DFT results

formula  space group  system  observed  theory  remark  result
PdPtAl<sub>4</sub>  No. 123  -  -  DFT-r2SCAN  -  B<sub>0</sub> 132 GPa
Ca<sub>3</sub>CdO<sub>4</sub>  No. 47  -0.5% equibiaxial strain in (001)  -  DFT-r2SCAN  -  low-frequency dielectric constant 14.5
Ga<sub>4</sub>PAs<sub>2</sub>Bi  No. 38  -  -  DFT-PBEsol  -  B<sub>0</sub> 61 GPa
Pb<sub>5</sub>S<sub>4</sub>Se  No. 12  -  -  DFT (LDA)  -  B<sub>0</sub> 64 GPa
InGaSe<sub>2</sub>Te  No. 8  -0.75% equibiaxial strain in (001)  -  optPBE-vdW  -  E<sub>strained</sub> − E<sub>unstrained</sub> 1.012 meV atom⁻¹; mean in-plane stress (negative in compression) -0.694 GPa
Cd<sub>2</sub>Zn<sub>3</sub>S<sub>2</sub>Se<sub>3</sub>  No. 44  +0.5% equibiaxial strain in (001)  -  DFT-PBEsol  -  volume per atom 23.2 Å^3/atom
AlSiCN  P3m1  +2.4% biaxial strain in the (0001) plane, other dimensions held  -  DFT-PBEsol  -  low-frequency dielectric constant 10.4
MgCdZnO<sub>3</sub>  No. 164  uniaxial [0001] strain of -1%  -  HSEsol  -  calculated bandgap energy 2.63 eV
Nb<sub>5</sub>VSn<sub>2</sub>  No. 115  -  -  DFT-HSE06  -  electronic density of states near the Fermi level (within about 0.2 eV) 1.033 states/eV per atom
V<sub>2</sub>Ru  No. 164  -  -  DFT-HSE06  -  electronic density of states near the Fermi level (within about 0.2 eV) 0.318 states/eV per atom
NaLaO<sub>2</sub>  No. 160  -  -  DFT-r2SCAN  -  hole effective mass (harmonic mean over directions) 1.404 m₀
BaSrCa2O4  Cmmm  -  -  rigid-ion Morse (force field)  -  arithmetic mean of the Voigt and Reuss shear moduli 43.79 GPa; isotropic Young's modulus in the Voigt–Reuss–Hill (VRH) scheme 111.5 GPa; max. Γ phonon freq. (computed cell) 542.6 cm⁻¹; isotropic Poisson ratio (VRH) 0.272; longitudinal sound speed in the polycrystalline material 5.461 km s⁻¹; transverse sound velocity v<sub>t</sub> of the polycrystalline aggregate 3.054 km s⁻¹
InSbO<sub>3</sub>  No. 160  P = 6 GPa  -  DFT-PBEsol  without LO-TO splitting  highest-frequency Γ mode without LO–TO splitting 708 cm⁻¹
Al2CO  I-42d  -  -  MACE-MPA-0 (machine-learned potential)  -  minimum optical phonon frequency ω<sub>min</sub> at the Γ point (imaginary modes negative) 246.0 cm⁻¹
Ta6AgSn  Pm-3  -  -  TPSS  -  volume per atom 18.1 Å^3/atom
ZrHfGeS<sub>6</sub>  No. 156  fixed ZrTiGeS<sub>6</sub> cell  -  r2SCAN+rVV10  -  minimum optical phonon frequency ω<sub>min</sub> at the Γ point (imaginary modes negative) 25.79 cm⁻¹
TiTa<sub>2</sub>W<sub>3</sub>  No. 123  -  -  PET-MAD-S 1.6 (machine-learned potential)  -  formation energy per atom -0.06 eV/atom
Al<sub>2</sub>TeSe<sub>4</sub>  No. 87  -  -  DFT-r2SCAN  -  hole effective mass (harmonic mean over directions) 0.958 m₀; max. Γ phonon freq. (computed cell) 417.5 cm⁻¹; alloy formation enthalpy from the I4/m parent compounds Al<sub>2</sub>Se<sub>5</sub> and Al<sub>2</sub>Te<sub>5</sub> -113.5 meV atom⁻¹
orthorhombic BaSi<sub>2</sub>  -  +1.6% equibiaxial strain in (010)  unstrained BaSi2 (Pnma): volume = 29.03 Å³/atom (diffraction)  DFT-r2SCAN  -  volume per atom 30.2 Å^3/atom
Ir10CoNi  I4/mmm  -  -  DFT-PBEsol  -  volume per atom 13.5 Å^3/atom
BaIn<sub>2</sub>P<sub>2</sub>  No. 166  -  -  DFT-HSE06  -  calculated bandgap energy 0.64 eV
In<sub>3</sub>Sb<sub>2</sub>  No. 164  -  -  SOGGA11  -  electronic density of states near the Fermi level (within about 0.2 eV) 0.360 states/eV per atom
MgTl2SiS4  I-42m  -  -  GLLB-SC  -  calculated minimum vertical band gap 2.160 eV
La4Ni3PtSi4  C2  -  -  MACE-MPA-0 (machine-learned potential)  -  formation energy per atom -0.84 eV/atom